Computed values

| compound | symmetry | case | theory | remark | formation energy from the elements [eV/atom] | experiment |
|---|---|---|---|---|---|---|
| Y4Ti3O12 | R-3 | - | PBEsol | - | -3.5 | - |
| rhombohedral Cd3HgS2Se2 | R3m | - | PET-OMat-S (machine-learned potential) | - | -0.5 | - |
| monoclinic TaHf2S5Te | Cm | - | TM | doubtful: it includes the strain energy of another functional's geometry | -1.3 | - |
| triclinic GaAlIn2Se4 | P1 | - | r²SCAN | doubtful: it includes the strain energy of another functional's geometry | -0.7 | - |
| monoclinic Ta2AlYO8 | P2 | - | PBEsol | - | -3.1 | - |
| tetragonal AlAuGeSe4 | I-4 | - | PBEsol | - | -0.4 | - |
| rhombohedral WTa2HfC3 | R3m | - | r²SCAN | - | -0.6 | - |
| monoclinic Ta2Cr2C3 | C2/m | - | BLYP | doubtful: it includes the strain energy of another functional's geometry | -0.4 | - |
| cubic TlRhRuTi | F-43m | - | HSE06 | - | -0.5 | - |
| Y2HfTiZn12 | P-6m2 | - | rSCAN | doubtful: it includes the strain energy of another functional's geometry | -0.2 | - |
| cubic Mn4WTi | F-43m | - | MS2 | - | -0.1 | - |
| monoclinic TlSiTe3 | C2/m | - | r2SCAN+D3(BJ) | - | -0.1 | - |
| monoclinic Al7Fe2Mn2 | C2/m | - | r²SCAN | - | -0.2 | - |
| cubic Ga6Sr4O12S | I-43m | - | SevenNet-l3i5+D3(BJ) (machine-learned potential) | - | -2.2 | - |
| orthorhombic AlV3N | Cmcm | - | PBEsol | - | -0.7 | - |
| CuInTe2 | Pm | - | r2SCAN+D3(BJ) | - | -0.2 | CuInTe2 (I-42d): formation enthalpy -107.1 kJ/mol, or -0.2775 eV/atom |
| tetragonal Ca3GeSe4 | P4/mmm | - | MACE-MPA-0 (machine-learned potential) | - | -1.6 | - |
| hexagonal HfNi6Ge4 | P-6m2 | - | PET-OMat-S (machine-learned potential) | - | -0.4 | - |
| K2CaPbI6 | Fm-3m | - | HSE06 | - | -1.4 | - |
| orthorhombic NTe | Cmcm | starting from the P21/c structure | LDA | - | 0.8 | - |
| monoclinic Cr3Sn2Se8 | C2/m | - | WC | doubtful: it includes the strain energy of another functional's geometry | -0.4 | - |
| cubic Sc4SiTe3 | Pm-3m | - | HSE06 | doubtful: it includes the strain energy of another functional's geometry | -1.1 | - |
| trigonal Al3InN3Sb | P3m1 | - | HSE06 | doubtful: it includes the strain energy of another functional's geometry | -1.0 | - |
| NaLaZr2O6 | R3 | - | LDA | doubtful: it includes the strain energy of another functional's geometry | -3.6 | - |
| tetragonal In3AuZr4 | P4/mmm | - | PBEsol | - | -0.4 | - |
| LaLuCu2O6 | R32 | - | HSE06 | doubtful: it includes the strain energy of another functional's geometry | -1.9 | - |
| tetragonal Cu2SrS4 | I41/a | - | MACE-MPA-0 (machine-learned potential) | - | -0.6 | - |
| tetragonal TaV8 | I4/mmm | - | MACE-MPA-0 (machine-learned potential) | - | 0.0 | - |
| PtSi | Pmmn | - | r2SCAN-L | doubtful: it includes the strain energy of another functional's geometry | -0.4 | PtSi (Pnma): formation enthalpy -120 kJ/mol (298.15 K) |
| triclinic Nb2PtS6 | P-1 | P-1 ordering | r2SCAN+D3(BJ) | doubtful: the cell's symmetry or starting geometry may have kept it from a lower structure | -0.9 | - |
| cubic Au4GeSb3 | Pm-3m | - | LDA | doubtful: it includes the strain energy of another functional's geometry | 0.0 | - |
| PbCd2ZnSe4 | P1 | P1 order with 58% unlike pairs | r²SCAN | - | -0.7 | - |